Simulation summary

PBE0 run on cadmium tetraphosphide (CdP₄) [P2₁/c, no. 14] finished: calculated least direct gap = 1.85 eV [lab value: band gap 1.0 eV (monoclinic)]
evGW0 run on beta-strontium cyanamide [R3̄m, no. 166], with r2SCAN cell and atomic positions finished: calculated least direct gap = 6.74 eV
HSE06 run on mercury(II) chloride (HgCl₂) [Pnma, no. 62] finished: calculated least direct gap = 4.46 eV [lab value: optical gap 4.45 eV (300 K, optical absorption edge)]
HSE06 run on rhombohedral cesium germanium triiodide, at the r2SCAN+rVV10 geometry finished: calculated least direct gap = 1.09 eV [lab value: band gap 1.6 eV]
G0W0@r2SCAN run on Tl4PbTe3 [I4/mcm], on the r2SCAN+rVV10 structure finished: calculated least direct gap = 0.65 eV [lab value: band gap 0.19 eV (tetragonal, single crystal, ellipsometry / UV-vis diffuse reflectance)]
HSE06 run on spinel mercury chromium sulfide finished: calculated least direct gap = 1.16 eV [lab value: optical gap 1.4 eV (spinel, 298 K)]
BLYP run on perovskite potassium magnesium trifluoride finished: calculated least direct gap = 7.27 eV
G0W0@HSE06 run on CsPbI2Br [Pnma], on the r2SCAN+rVV10 structure finished: calculated least direct gap = 3.30 eV
HSE06+D3 run on BaFe₂Se₃ [Pnma, no. 62] finished: calculated least direct gap = 1.99 eV [lab value: band gap 0.25 eV (single crystal, 300 K, optical conductivity onset from reflectivity)]
AM05 run on Sr₂SnS₃F₂ [Pnma, no. 62] finished: calculated least direct gap = 2.11 eV
r2SCAN, corrected for spin-orbit coupling run on Ba₂InSbSe₅ [Cmc2₁, no. 36] finished: calculated least direct gap = 1.59 eV
HISS run on Ba₂CuTeO₆ [C2/m, no. 12], with r2SCAN cell and atomic positions finished: calculated least direct gap = 4.56 eV
r2SCAN run on B1 holmium mononitride (remark: 4f levels left out) finished: calculated least direct gap = 0.86 eV [lab value: HoN (Fm-3m): smallest direct gap 1.48 eV (film, optical spectroscopy)]
HLE17 run on half-Heusler ZrNiSn [F-43m], on the r2SCAN structure finished: calculated least direct gap = 0.65 eV [lab value: smallest direct gap 1.0 eV (half-Heusler, single crystal, optical reflectivity with Kramers-Kronig analysis)]
PBE0 run on NaV₂O₄ [C2/c, no. 15] finished: calculated least direct gap = 2.18 eV
B3LYP run on beta-potassium hexafluoroaluminate finished: calculated least direct gap = 8.77 eV